Computed values

## ThSi3O8 [C2/m]
HSE06 hybrid DFT results
calculated least direct gap: 6.38 eV

## kesterite copper zinc germanium sulfide
HSE06 hybrid DFT results
calculated least direct gap: 2.00 eV
density: 4.31 g/cm³
energy above competing phases: -19 meV/atom
experiment: band gap 2.11 eV (10 K, optical transmission); Cu2ZnGeS4 (orthorhombic, Pmn21): density 4.37 g/cm³

## Ba3GaN3HF [P-1]
r2SCAN meta-GGA results
calculated least direct gap: 1.48 eV

## Cu2BC4NI2 [C2]
HSE06 hybrid DFT results
calculated least direct gap: 0.16 eV
calculated band gap with spin-orbit coupling: 0.16 eV